Computed values

PET-OMAD-S (machine-learned potential) predicts that AsIn6NP4 (P3m1) has a formation enthalpy of -0.08 eV per atom.

rVV10 predicts that AgPd2Sc (P4/mmm) has a density of states N(E) averaged over approximately EF ± 0.2 eV of 0.573 states/eV per atom and a mean Fermi velocity ⟨vF⟩ of 1.994 10⁵ m/s.

r2SCAN predicts that Nb3Rh (Pm-3n) (-2% biaxial strain in the (111) plane) (remark: without LO-TO splitting) has an ω_max(Γ) of 301 1/cm.

HSE06 predicts that ScGaF6 (Fm-3m) (on the lattice of ScAlF6) has a mean NN distance of 1.865 angstrom and an average distance from the Ga site to its 6 nearest neighbors of 1.850 angstrom.

HSE06 gives AsB3N2 (R32) (with the lattice vectors of B3N2P) a theoretical band gap of 1.97 eV.

HSE06 predicts that KMg4Sb3 (R-3m) has a theoretical band gap of 1.19 eV.

r2SCAN gives BiLaY (P4/nmm) a volume per atom of 32.8 Å^3/atom.

PBEsol gives Be3Hg2S5 (R3m) a formation enthalpy of -0.61 eV per atom.

LDA gives Ag2Pd5Pt (P2/m) a density of states N(E) averaged over approximately EF ± 0.2 eV of 1.392 states/eV per atom.

SCAN gives alpha-GeTe (R3m) (+3% uniaxial strain parallel to [11-20]) a theoretical lowest direct band-gap energy E_dir of 0.757 eV.

HSE06 predicts that double perovskite Cl6Cs2NaY has a theoretical band gap of 6.60 eV.

evGW0@r2SCAN gives AgF2Na (P63/mmc) a theoretical band gap of 4.73 eV.

r2SCAN predicts that F6KNaSn (P312) has a formation enthalpy of -2.95 eV per atom.

MACE-MPA-0 (machine-learned potential) gives ZrIr2As2 (I4/mmm) (remark: doubtful: it relaxed to a cell whose proportions differ from the given one's by over 8%; without LO-TO splitting) an ω_max(Γ) of 275 1/cm.

HSE06 gives InNbO4 (F-43m) a theoretical band gap of 6.02 eV.

CAM-B3LYP predicts that HNSr (Cmcm) has a theoretical band gap of 5.40 eV.

r2SCAN predicts that BaN2 (C2/c) has an a of 7.144 angstrom, a unit-cell parameter b of 4.407 angstrom, a unit-cell edge length c of 7.280 angstrom, a density of 4.957 g/cm³, a mean NN distance of 1.695 angstrom and a lattice angle β of the conventional cell of 104.8 degrees. In experiments on BaN2 (C2/c), a = 7.171, b = 4.395, c = 7.236 Å (powder X-ray diffraction, on the paper's own axes).

r2SCAN predicts that Ta2HfB6 (P6/mmm) (remark: doubtful) has a basal-plane resistivity due to electron-phonon scattering at room temperature of 8.849 μΩ cm, a phonon contribution to the c-axis resistivity at room temperature of 8.663 μΩ cm, an electron-phonon coupling constant λ of 0.561 and an electron mean free path (EMFP) at room temperature of 9.822 nm.

PBEsol predicts that Nb5Ni (Cmmm) (pressure: 20 GPa) has a density of states N(E) averaged over approximately EF ± 0.2 eV of 0.895 states/eV per atom.

TM predicts that GeNi5Sn (P4/mmm) has a theoretical band gap of 0.00 eV.

PET-MAD-S 1.6 (machine-learned potential) predicts that wurtzite-derived Mg2N3P has an average κL at room temperature of 24.55 W/(m K) and an orientation-averaged phonon thermal conductivity at room temperature for isotopically pure material of 25.20 W/(m K).

r2SCAN predicts that Cu2O3 (Fdd2) has a density of 5.934 g/cm³, a mean NN distance of 1.813 angstrom, an a of 9.577 angstrom, a unit-cell parameter b of 11.88 angstrom and an average distance from the Cu site to its 4 nearest neighbors of 1.846 angstrom.

HSE06 gives ordered Cs0.75K0.25AgO (P1) a theoretical band gap of 2.62 eV.

MACE-MPA-0 (machine-learned potential) gives Pd5Ti3 (P4/mmm) (under biaxial strain of +1.5% in the (001) plane) a min. optical phonon freq. at Γ (imag. as negative) of 57.47 1/cm.

WC gives CdMg2PbSe6Zn2 (Cm) a hole effective mass (harmonic mean over directions) of 1.290 m₀.

r2SCAN predicts that BaHfAs2O8 (C2/m) (remark: doubtful) has a hole effective mass (harmonic mean over directions) of 3.653 m₀.

PBE0 gives arsenopyrite-type AsFeTe a theoretical band gap of 2.39 eV.

r2SCAN+rVV10 gives Ca6Ni3PdRh2 (Immm) a formation enthalpy of -0.12 eV per atom.

HSE06 gives Cr3N (P6322) (under biaxial strain of -3% in the (0001) plane) a min. optical phonon freq. at Γ (imag. as negative) of 84.47 1/cm.

HSE06 gives ordered Mg0.5Zn0.5RhGa (P-3m1) a volume per atom of 14.4 Å^3/atom.

r2SCAN predicts that AsCl6K2Tl (R3) has a min. optical phonon freq. at Γ (imag. as negative) of 42.93 1/cm.

r2SCAN gives AgPdZr4 (Cmmm) a density of states N(E) averaged over approximately EF ± 0.2 eV of 0.490 states/eV per atom, a Drude plasma energy ħω_p averaged over directions of 3.664 eV and a ⟨ρλ⟩ (orientational average) of 20.70 10⁻¹⁶ Ω m².